Experimentally, Al1 Ga1 O3 (alloy, R-3c) has a band gap of 6.45 eV (film, XPS energy-loss onset).
Q: What does HSE06 give for Al1 Ga1 O3 [Pna21, no. 33]?
A: The calculated Eg is 5.36 eV.

In experiments on TiPd3 (P63/mmc), the formation enthalpy is -260 kJ/mol.
Task: estimate the r²SCAN+rVV10 result for L12 TiPd3.
Answer: formation energy from the elements -0.66 eV atom⁻¹

Task: estimate the r²SCAN+rVV10 result for the (110) surface of Sc2OsTl [Fm-3m].
Answer: specific surface energy 1.45 J/m2

Q: What does band alignment in G0W0 (on r²SCAN's bands) give for the (001) surface of PbCrO4 (lead(II) chromate) [I41/a, no. 88]?
A: The G₀W₀ ionization energy (IE) of the lowest-energy facet is 7.83 eV and the electron affinity χ at the G_0W_0 level is 4.80 eV.

Q: What does r²SCAN give for neutral V_Ti in Ni1 Pt2 Ti1 [Cmcm, no. 63] (Ti-rich limit)?
A: The energy of formation is 4.31 eV.

Q: What does r²SCAN give for BP with C doping at a level of 10^20.05 cm⁻³ (growth conditions: 1100 °C, anion share 0.5)?
A: The log₁₀(p/cm⁻³) is 17.74, the acceptor ionisation energy is 0.0638 eV, the solid solubility as log10(atoms/cm³) is 16.97 and the supersaturation Δμ is 0.846 eV.

Q: What does LDA give for Ir on 2-plane AlP on GaP(110)?
A: The n-type SBH is 1.68 eV, the common logarithm of the midgap density of states (DOS) is 13.42 per eV and cm² and the work of separation W_sep is 2.42 J/m2.

Q: What does r²SCAN+rVV10 give for La1 Mg2 Pd1 [Cmcm, no. 63]?
A: The formation energy from the elements is -0.52 eV atom⁻¹.